At the HSE level, PbFCl-type LaSeF shows a calculated band gap of 1.99 eV. In the lab, it shows a band gap of 2.3 eV (powder, diffuse reflectance).
At the HSE level, Zr$_{4}$GaN$_{2}$ (Cmcm) shows a calculated band gap of 0.00 eV.
At the r2SCAN0 level, Bi$_{11}$CrF$_{36}$ (C2) shows a calculated band gap of 6.69 eV.
At the r2SCANh level, Cd5ZnO6 (C2/m) shows a calculated band gap of 0.95 eV. When Cd5ZnO6 (alloy, Fm-3m) is measured, the optical gap is 2.88 eV (film, optical absorption).
According to HSE, Rb$_{2}$Pd(IO$_{3}$)$_{6}$ (R$\bar{3}$) has a calculated band gap of 3.23 eV.
According to HSE, monoclinic Ag2HgSnSeS3 (Cm) has a calculated band gap of 0.83 eV.
According to HSE, Na2ZnSnO4 (Pc) has a calculated band gap of 3.47 eV.
According to r2SCAN+U, Ca$_{16}$Cr$_{15}$WO$_{48}$ (P$\bar{1}$) has a calculated band gap of 0.30 eV.
At the r²SCAN level, Ba5Ti2N6 (P-1) shows a calculated band gap of 1.82 eV.
According to r²SCAN, BaPt$_{5}$Ge$_{12}$ (C2/m) has a calculated band gap of 0.00 eV.
According to HSE, Ag$_{4}$AlF$_{7}$ (C2/m) has a calculated band gap of 2.35 eV.
At the HSE level, pyrochlore Gd$_{2}$Sn$_{2}$O$_{7}$ shows a calculated band gap of 4.53 eV. In experiments on it, the band gap is 4.9 eV (experimental value quoted from Pei et al.).